We ran PBEsol on Sc₃Ga₃WO₁₂ [R3] and found that its density is 5.848 g/cm³, its mean distance to the nearest neighbour is 1.930 Å, its lattice constant a is 9.134 Å, its lattice constant c is 8.488 Å and its mean distance from the Sc site to its 7 nearest neighbours is 2.173 Å. When a sheet of BiSb₃Se₄Te₂ is calculated with PBEsol, the ionization energy is 5.55 eV. When AlB₄N₄P [Cm] is calculated with rev-vdW-DF2, the volume is 11.3 Å³/atom. We ran PBEsol on SrAl₄O₇ (strontium dialuminate) [C2/c] (-1.2% [100] uniaxial strain) and found that its energy relative to the unstrained cell is 0.872 meV/atom and its uniaxial stress, positive in tension is -1.599 GPa. When CrB-type calcium monosilicide (pressure: 6 GPa) is calculated with PET-OMat-S (machine-learned potential), the volume is 21.6 Å³/atom. Experimentally, CaSi (Cmcm) at ambient pressure has a volume of 24.22 Å³/atom (diffraction). When SnSiO₄ [Cmmm] ((010)-plane biaxial strain: +1%) is calculated with r2SCAN+rVV10, the mean electron mass is 0.28 m_e. When ZrP₂S₆ [Fdd2] (+2.4% (100) biaxial strain, out-of-plane dimension fixed) is calculated with PET-MAD-S 1.6 (machine-learned potential), the energy relative to the unstrained cell is 4.331 meV/atom and the mean in-plane stress, positive in tension is 1.010 GPa. We ran CHGNet 0.3.0 (machine-learned potential) on Y₄Sc₂InGaN₈ [Cm] ((001)-plane biaxial strain: -3.6%) and found that its energy relative to the unstrained cell is 27.29 meV/atom and its mean in-plane stress, positive in tension is -9.707 GPa. We ran revPBE on B₂AsSb [P3m1] and found that its volume is 16.3 Å³/atom. When ZnSnO₃ (zinc metastannate) [R32] (-3.6% (0001) biaxial strain, out-of-plane dimension fixed) is calculated with PBE, the hole mass (harmonic mean over directions) is 1.532 m_e, the energy relative to the unstrained cell is 41.97 meV/atom and the mean in-plane stress, positive in tension is -16.57 GPa. When a sheet of PbSe (lead selenide) is calculated with PBE (remark: doubtful), the electron affinity is 2.75 eV. We ran PBE on HfZr₂N₃ [I4/mmm] ((100)-plane biaxial strain: -1%) and found that its density of states within about 0.2 eV of the Fermi level is 0.299 states/eV per atom.